First-principles data

[rev-vdW-DF2] α-quartz SiO2 (space group P3121), +1% biaxial strain in the (0001) plane: atomic volume = 12.6 Å³ per atom [expt.: unstrained SiO2 (P3221): volume = 12.57 Å³/atom (diffraction)]
[SevenNet-0 (machine-learned potential)] HgTiNSb (space group P3m1): atomic volume = 23.2 Å³ per atom
[MACE-MPA-0 (machine-learned potential)] Zr3N4 (space group I-43d): atomic volume = 16.4 Å³ per atom
[DFT-PBEsol] NiCu7 (space group Fm-3m), -1% biaxial strain in the (001) plane: atomic volume = 11.1 Å³ per atom
[PET-OMat-S (machine-learned potential)] CaNi4O8 (space group R-3m): atomic volume = 12.1 Å³ per atom
[DFT-PBE] Cu (space group Fm-3m): atomic volume = 12.1 Å³ per atom [expt.: volume = 11.58 Å³/atom (diffraction)]
[DFT-PBEsol] Ni7Si4 (space group P-6m2), -0.5% biaxial strain in the (0001) plane: atomic volume = 11.1 Å³ per atom
[CHGNet 0.3.0 (machine-learned potential)] CoNi2Sn6 (space group I4/mmm): atomic volume = 20.1 Å³ per atom
[DFT-r2SCAN] ordered Ta0.5Nb0.5Bi (space group Cm): atomic volume = 22.9 Å³ per atom
[DFT (LDA)] ordered Ge0.25Si0.75 (space group Pm): atomic volume = 20.1 Å³ per atom
[PET-OMat-S+D3(BJ) (machine-learned potential)] trigonal SbI3: atomic volume = 40.4 Å³ per atom [expt.: volume = 42.20 Å³/atom (diffraction)]
[PBE+D3(BJ)] GaAl2PAs2 (space group I-4m2), +2% biaxial strain in the (001) plane: atomic volume = 22.5 Å³ per atom
[DFT-PBE] Dy12Mn2Co3Pb (space group Immm): atomic volume = 24.6 Å³ per atom
[DFT-PBEsol] Fe4CoNi (space group Pm): atomic volume = 10.9 Å³ per atom
[SevenNet-0 (machine-learned potential)] Cu2CoSnS4 (space group Fmm2), +2% uniaxial strain along [001]: atomic volume = 19.7 Å³ per atom [expt.: unstrained Cu2CoSnS4 (I-42m): volume = 19.63 Å³/atom (diffraction)]
[DFT-PBEsol] Ta5Ge3 (space group I4/mcm), +2.4% biaxial strain in the (001) plane: atomic volume = 16.8 Å³ per atom
[MACE-MPA-0 (machine-learned potential)] Cr2Fe2C (space group P4/mmm), -2% uniaxial strain along [001]: atomic volume = 10.5 Å³ per atom
[MACE-MPA-0 (machine-learned potential)] CuGaS2 (space group P3m1): atomic volume = 19.3 Å³ per atom [expt.: CuGaS2 (I-42d): volume = 18.75 Å³/atom (diffraction)]
[DFT-PBEsol] YScInN3 (space group C2/m), at 16 GPa: atomic volume = 11.8 Å³ per atom
[PBE+D3(BJ)] gray selenium (Se), at 1 GPa: atomic volume = 23.5 Å³ per atom [expt.: Se (P3121) at ambient pressure: volume = 26.10 Å³/atom (diffraction)]
[DFT-PBE] VOSe (space group Cmmm): atomic volume = 14.7 Å³ per atom
[r2SCAN+rVV10] Pb2NbZrO6 (space group Fm-3m): atomic volume = 13.8 Å³ per atom
[DFT-r2SCAN] ZrGeO4 (space group I-4m2), +3% biaxial strain in the (110) plane: atomic volume = 12.8 Å³ per atom [expt.: unstrained ZrGeO4 (I41/a): volume = 10.41 Å³/atom (diffraction)]
[rigid-ion Morse (force field)] MgZn2O3 (space group P3m1), +2.4% biaxial strain in the (0001) plane: atomic volume = 11.8 Å³ per atom
[DFT-PBEsol] KNaAl2Te4 (space group I422), -1.5% uniaxial strain along [001]: atomic volume = 29.3 Å³ per atom
[PBE+D3(BJ)] Ca2N (space group R-3m): atomic volume = 23.0 Å³ per atom [expt.: volume = 24.02 Å³/atom (298 K, diffraction)]
[DFT-PBE] AgIn2 (space group I4/mmm): atomic volume = 23.6 Å³ per atom [expt.: AgIn2 (I4/mcm): volume = 22.17 Å³/atom (diffraction)]
[DFT-PBEsol] HfZr2TiN4 (space group Pmm2): atomic volume = 11.1 Å³ per atom
[DFT-PBE] L12 Fe3Pt (space group Pm-3m): atomic volume = 13.0 Å³ per atom [expt.: volume = 14.49 Å³/atom (diffraction)]
[DFT-PBEsol] ordered Sn0.5Ge0.5Te (space group R-3m), -1% uniaxial strain along [11-20]: atomic volume = 28.2 Å³ per atom
[PET-OMat-S (machine-learned potential)] ordered PbTe0.5S0.5 (space group R-3m): atomic volume = 31.0 Å³ per atom
[DFT-PBEsol] Ta2Si3C5 (space group R3m): atomic volume = 12.1 Å³ per atom